{"compound": "(11-20)-oriented wurtzite zinc telluride surface", "system": "film 4.3 angstroms in thickness", "method": "PBE", "surface energy [J/m²]": 0.17, "observed": "ZnTe (F-43m): surface energy = 0.56 J/m² ((110) face, fracture energy, fracture experiments)"}
{"compound": "CaLaAlO4", "space_group": "I4mm", "system": "Ge substituting for Al, 1 in 5", "method": "rSCAN", "remark": "doubtful: it includes the strain energy of another functional's geometry", "substitution energy [eV]": 6.10}
{"compound": "In4TeSe2S", "system": "sheet", "method": "PBEsol", "remark": "doubtful", "electron affinity [eV]": 4.51}
{"compound": "monoclinic ordered AlAs0.875Sb0.125", "space_group": "C2, monoclinic", "method": "GFN1-xTB (tight binding)", "shear modulus (Hill average) [GPa]": 26.42, "Young's modulus (Hill average) [GPa]": 70.13, "Poisson's ratio (Hill average)": 0.327, "Vickers hardness (empirical estimate) [GPa]": 3.990}
{"compound": "(0001)-oriented beta-trisilicon tetranitride surface", "system": "film 5.9 angstroms in thickness", "method": "LDA", "remark": "doubtful: it includes the strain energy of another functional's geometry", "surface energy [J/m²]": 2.95, "observed": "Si3N4 (phase not stated): mean surface energy = 1.8 J/m² (clean powder surface)"}
{"compound": "PbZnSSe", "space_group": "P3m1", "system": "(11-20) surface, 7.9 Å film", "method": "LDA", "remark": "doubtful: the cells may differ in a second way, such as a distortion that only some of them made, so their differences needn't come from the stated change", "electron affinity [eV]": 4.13}
{"compound": "triclinic SnGeSi4", "space_group": "P-1, triclinic", "system": "neutral Si antisite on the Ge site, 36-atom supercell, referenced to the pure elements", "method": "PBEsol", "defect formation energy [eV]": 0.03}
{"compound": "orthorhombic germanium(II) selenide", "method": "PBE0@PBE", "calculated smallest direct gap [eV]": 2.051, "observed": "smallest direct gap = 1.21 eV (orthorhombic layered, 300 K, photoreflectance)"}
{"compound": "(110)-oriented orthorhombic TaMoCo2 surface", "space_group": "Pmmm, orthorhombic", "system": "film 8.6 angstroms in thickness", "method": "PBEsol", "work function [eV]": 4.87}
{"compound": "monoclinic Ba2LaNbO6", "space_group": "C2/m, monoclinic", "system": "Cl at the O position (5-fold site), with 8.33% chlorine", "method": "PBEsol", "lattice constant a [Å]": 10.71, "lattice constant b [Å]": 6.012, "lattice constant c [Å]": 6.146, "mean distance from the doped site to its nearest neighbour [Å]": 2.619, "change in volume per atom [%]": 5.631}
{"compound": "(110)-oriented half-Heusler MgCuSn surface", "system": "film 6.5 angstroms in thickness", "method": "PBEsol", "remark": "doubtful", "density of states within about 0.2 eV of the Fermi level [states/eV per atom]": 0.418}
{"compound": "hexagonal MgZrInC", "space_group": "P-6m2, hexagonal", "method": "PBEsol", "density of states within about 0.4 eV of the Fermi level [states/eV per atom]": 0.293}
{"compound": "Au", "space_group": "Fm-3m", "system": "(001) surface, 10.2 Å film", "method": "LDA (VWN)", "remark": "doubtful: it includes the strain energy of another functional's geometry", "surface energy [J/m²]": 1.38, "observed": "Au (Fm-3m): mean surface energy = 1.4 J/m² (solid-vapor)"}
{"compound": "defect chalcopyrite manganese gallium sulfide", "method": "PBE", "largest spin moment on one atom [μB]": 4.117}
{"compound": "monoclinic W2MoSi4Ge2", "space_group": "C2, monoclinic", "method": "PBEsol", "remark": "doubtful: it includes the strain energy of another functional's geometry", "energy of formation [eV per atom]": -0.27}
{"compound": "MoW2S3Se3", "system": "free-standing 2D crystal", "method": "HSEsol", "remark": "doubtful", "ionization potential [eV]": 6.31}
{"compound": "(010)-oriented monoclinic GaAl3As3Sb surface", "space_group": "Cm, monoclinic", "system": "film 4.1 angstroms in thickness", "method": "PBE+D3(BJ)", "electron affinity [eV]": 3.77}
{"compound": "zinc monoxide (ZnO)", "system": "(10-10) surface plane, film 8.4 angstroms in thickness", "method": "PET-OMat-S+D3(BJ) (machine-learned potential)", "surface energy [J/m²]": 1.16}
{"compound": "orthorhombic ordered Sn0.5Ge0.5", "space_group": "Imm2, orthorhombic", "system": "In at the Sn position (site 1 of 5), with 20% indium", "method": "RPBE", "remark": "doubtful", "density of states within about 0.4 eV of the Fermi level [states/eV per atom]": 0.235}
{"compound": "(010)-oriented monoclinic ordered Ge0.5Si0.5O2 surface", "space_group": "Pc, monoclinic", "system": "film 14.3 angstroms in thickness", "method": "PBE", "mean distance to the nearest neighbour [Å]": 1.655, "distance between the film's outermost nuclei [Å]": 13.76, "shortest distance between two atoms [Å]": 1.625}
{"compound": "Ag2GeS3", "space_group": "Cmc21", "system": "(100) surface, 17.5 Å film", "method": "LDA", "remark": "doubtful: it includes the strain energy of another functional's geometry", "surface energy [J/m²]": 0.28}
{"compound": "(001)-oriented monoclinic PdNi surface", "space_group": "C2/m, monoclinic", "system": "film 13.0 angstroms in thickness", "method": "EAM (force field)", "surface energy [J/m²]": 1.81}
{"compound": "double perovskite strontium aluminum tantalate", "space_group": "Fm-3m, cubic", "system": "neutral Sr antisite on the Al site, simulation box of 40 atoms", "method": "PBEsol", "calculated widest gap near the Fermi level [eV]": 3.423, "calculated gap between filled and empty levels [eV]": 0.000}
{"compound": "KNaH2", "space_group": "P4/mmm", "system": "(110) surface, 10.3 Å film", "method": "rSCAN", "electron affinity [eV]": 0.70}
{"compound": "(010)-oriented monoclinic InGaAl2P4 surface", "space_group": "Cm, monoclinic", "system": "film 9.9 angstroms in thickness", "method": "PBE", "ionization potential [eV]": 5.50}
{"compound": "hexagonal NbWSe2Te2", "space_group": "P-6m2, hexagonal", "method": "rVV10", "remark": "doubtful", "density of states within about 0.4 eV of the Fermi level [states/eV per atom]": 0.512}
{"compound": "(110)-oriented beta-carborundum surface", "system": "6.2 Å layer with hydrogen surface passivation", "method": "PBEsol", "calculated band gap [eV]": 2.35, "observed": "bulk SiC (β (cubic, diamond-type), F-43m): band gap = 2.2 eV"}
{"compound": "CdSnCl4", "system": "sheet", "method": "PBE", "lattice constant a [Å]": 4.057, "lattice constant b [Å]": 7.167, "mean distance to the nearest neighbour [Å]": 2.716, "height between the outermost atoms [Å]": 2.994, "mean distance from Cd to its 6 nearest neighbours [Å]": 2.695}
{"compound": "cubic RbKTiCl6", "space_group": "F-43m, cubic", "system": "vanadium at the Ti position, substitution level 1/4", "method": "PBEsol", "substitution energy [eV]": 2.43}
{"compound": "rhombohedral nickel trialuminide (NiAl3)", "space_group": "R-3m, rhombohedral", "method": "PBE", "density of states within about 0.2 eV of the Fermi level [states/eV per atom]": 0.318, "mean Fermi velocity [10⁵ m/s]": 6.608}
{"compound": "hexagonal hafnium(III) nitride (HfN)", "space_group": "P63mc, hexagonal", "system": "(11-20) surface plane, film 8.6 angstroms in thickness", "method": "rev-vdW-DF2", "surface energy [J/m²]": 1.37}
{"compound": "Li2Ag", "space_group": "R3m", "system": "(11-20) surface, 4.4 Å film", "method": "PBE", "work function [eV]": 2.86}